Ce2MnN3 (Immm): theory against experiment

Formation energy. Calculations give -1.546 eV/atom with r2SCAN+rVV10, -1.362 eV/atom with GGA-PBEsol and -1.484 eV/atom with r²SCAN. Experiment gives -928 kJ/mol, or -1.603 eV/atom (formation enthalpy, oxide-melt drop solution calorimetry).

Volume. Calculations give 13.59 Å³/atom with r2SCAN+rVV10, 13.74 Å³/atom with r²SCAN and 13 Å³/atom with GGA-PBEsol. Experiment gives 13.41 Å³/atom (diffraction).